Task: estimate the r2SCAN+rVV10 result for NaAlTe2 [I4/mcm].
Answer: lattice thermal conductivity along the most conductive direction at 300 K (BTE, r2SCAN) 2.01 W/(m K)

Task: estimate the r2SCAN result for InSc$_2$S$_4$ [Fd-3m, No. 227].
Answer: net spin moment 0.00 μB/atom

Task: estimate the PBEsol result for the (11-1) surface of Hf6N5 [C2/m].
Answer: work function φ 3.67 eV

Q: What does r2SCAN give for InHgAsSe [R3m, No. 160] (remark: without scattering by electrons)?
A: The r2SCAN-BTE κ$_l$ ∥ a at 300 K is 1.91 W/(m K), the lattice contribution to the thermal conductivity along b at 300 K (Boltzmann transport, r2SCAN meta-GGA) is 1.91 W/(m K), the c-axis phonon thermal conductivity κ$_{ph}$ at T = 300 K (Boltzmann transport equation, r²SCAN meta-GGA) is 1.17 W/(m K), the direction-averaged phonon thermal conductivity of the isotopically pure crystal at 300 K from the Boltzmann transport equation with r2SCAN is 1.67 W/(m K) and the lattice thermal conductivity along the most conductive direction at 300 K (BTE, r2SCAN) is 1.91 W/(m K).

Q: What does r2SCAN+rVV10 give for the Cs$_{2}$HgAlBr$_{6}$ (311) surface [Fm$\bar{3}$m] (remark: perhaps lowered by a distortion)?
A: The γ$_{surf}$ is 0.20 J/m².

Q: What does r2SCAN give for InNi$_2$Y$_2$ [P4/mbm, No. 127]?
A: The volume is 19.9 A^3/atom.

Task: estimate the r2SCAN result for the double perovskite ScBa$_2$SbO$_6$ (210) surface.
Answer: γ$_{surf}$ 1.40 J/m²

Q: What does r2SCAN give for RbScO2 [R-3m]?
A: The lattice thermal conductivity along the most conductive direction at 300 K (BTE, r2SCAN) is 9.84 W/(m K).

Task: estimate the r2SCAN+U result for the (20-21) surface of P2-NaCoO2 [P63/mmc] (no spin) (remark: may be polar).
Answer: γ$_{surf}$ 1.62 J/m²

Task: estimate the r2SCAN, with independent particles result for Pt$_8$Mn [I4/mmm, No. 139].
Answer: film extinction coefficient at 193 nm 1.37, Re(ñ) of the film at 193 nm 1.43 and absorber thickness for OD = 3 at λ = 193 nm 80 nm

Q: What does r2SCAN give for the Pt$_8$Zr (301) surface [I4/mmm, No. 139]?
A: The work function φ is 5.24 eV.

Q: What does r2SCAN give for GaSrN [P4/nmm, No. 129]?
A: The net spin moment is 0.00 μB/atom.

Q: What does Meep, on r2SCAN give for Au$_3$LaSi$_2$ [C2/m, No. 12]?
A: The ER of the wire-grid polarizer (WGP) at 365 nm is 26.1 dB and the WGP transmission T (λ = 365 nm) is 65 %.

Q: What does r2SCAN give for monazite-type LaAsO$_4$?
A: The volume is 13.9 A^3/atom.

Task: estimate the HSE06+D3 result for ZrGeTe$_4$ [Cmc2$_1$, No. 36] (temperature: 300).
Answer: maximum directional lattice thermal conductivity κ$_{lat}$ at T = 300 K (BTE with HSE06 force constants) 7.02 W/(m K), isotropic average of κ$_l$ at 300 K in the absence of isotopic disorder (HSE06 Boltzmann transport calculation) 4.08 W/(m K), 4ph share of the total scattering rate of heat-carrying phonons at 300 K (HSE06 phonon BTE) 4.0 %, Λ$_{50}$ at 300 K (phonon BTE, HSE06) 48.3 nm, κ$_L$ along a at 300 K (HSE06, BTE) 7.02 W/(m K) and lattice contribution to the thermal conductivity along b at 300 K (Boltzmann transport, HSE06 hybrid functional) 1.78 W/(m K)

Task: estimate the r2SCAN result for IrMnNi$_2$O$_8$ [Cmmm, No. 65].
Answer: formation energy per atom -1.16 eV/atom

Task: estimate the r2SCAN result for dolomite-type SrSnB$_2$O$_6$.
Answer: density 4.51 g/cm^3, energy relative to competing phases -17 meV per atom and E$_{coh}$ 6.07 eV/atom

Q: What does r2SCAN give for the Sc$_4$GeTe$_3$ (001) surface [C2/m, No. 12]?
A: The γ$_{surf}$ is 0.64 J/m².

Task: estimate the r2SCAN result for TiPr$_3$Sb$_5$ [P6$_3$/mcm, No. 193].
Answer: shear modulus 32 GPa and tensile modulus 83 GPa

Task: estimate the r2SCAN+rVV10, from the Fermi surface result for SrBi2 [P21/m].
Answer: mean free-carrier plasma frequency ω$_{pl}$ 2.15 eV

Q: What does PET-MAD scaled to r2SCAN+rVV10, in a cluster expansion on structures that the potential relaxed and DFT didn't give for Ga$_3$CuAs$_2$Se$_2$ [P-4m2, No. 115] (pair: Cu Ga)?
A: The critical temperature for disordering from a machine-learned interatomic potential's cluster expansion, scaled to density functional theory is 3330 K, the degree of antisite disorder at T = 1000 K from an ML-potential cluster expansion rescaled to DFT is 2.0 % and the ordering energy from an MLIP-based cluster expansion, scaled to DFT is 108 meV per atom.

As measured, Ga4Mn (Im-3m) has an ordered moment of 0.8 μB (for Mn, at 1.5 K, by neutron powder diffraction, on a polycrystal).
Q: What does r2SCAN give for Ga$_4$Mn [Im-3m, No. 229]?
A: The largest local moment is 1.93 Bohr magnetons, the saturation magnetization is 0.00 T, the abs((N_↑ − N_↓)/(N_↑ + N_↓)) at E$_F$ is 0.00 % and the lowest energy among non-FM spin configurations, referenced to FM is -148 meV per magnetic atom.

Task: estimate the rev-vdW-DF2 result for 1T-RhTe2 [P-3m1].
Answer: formation energy per atom -0.38 eV/atom

Experiment gives Pd4Si (amorphous) a bulk modulus of 182 GPa (298 K, metallic glass, derived from measured elastic constants).
Task: estimate the r2SCAN result for Pd$_4$Si [Cmmm, No. 65].
Answer: bulk modulus B$_0$ 176 GPa

Q: What does r2SCAN give for Ir3Ge7 [Im-3m]?
A: The volume is 16.5 A^3/atom.

Q: What does HSE06 give for Be$_2$ZnSe$_3$ [Cc, No. 9]?
A: The theoretical bandgap is 3.52 eV.

Task: estimate the r2SCAN result for the Pb$_2$Rh (110) surface [I4/mcm, No. 140].
Answer: work function φ 4.02 eV

Q: What does r2SCAN give for ZnMn$_2$C [P6$_3$/mmc, No. 194]?
A: The volume is 11.4 A^3/atom.

Experimentally, V3O5 (P2/c) has an ordered moment of 1.05 μB (for V, 1.5 K, neutron powder diffraction).
Task: estimate the r2SCAN result for oxyvanite (V$_3$O$_5$).
Answer: largest local moment 1.42 Bohr magnetons, saturation magnetization 0.72 T, abs((N_↑ − N_↓)/(N_↑ + N_↓)) at E$_F$ 100 % and lowest energy among non-FM spin configurations, referenced to FM 50 meV per magnetic atom

Q: What does r2SCAN+rVV10 give for Sn$_2$Cu$_2$Ba [C2/m, No. 12]?
A: The volume is 23.9 A^3/atom.

Q: What does r2SCAN give for the BiSc$_2$Te (10-17) surface [R-3m, No. 166]?
A: The γ$_{surf}$ is 0.56 J/m².

Task: estimate the r2SCAN result for CaCe2ThN4 [I4/mmm].
Answer: formation energy per atom -1.64 eV/atom